First-principles data

bcc Fe (space group Im-3m) by PBE+rVV10L => magnetization M 2.2 μB/atom [experimental value: saturation moment per atom 2.2 μB (bcc)]
Al5CuNiPt2 (11-20) surface (space group P3m1), 6.1 Å film by DFT-PBE => density of states N(E) averaged over approximately EF ± 0.2 eV 0.518 states/eV per atom
GaPd2Sb, thin film exposing the (100) face, about 7 Å thick (on the ordered crystal's own axes), with Bi for the outermost Sb by r²SCAN+SOC => workfunction 4.3 eV
Lu2Si2O7 (space group C2/m) by DFT-PBEsol => heat of formation -3.2 eV per atom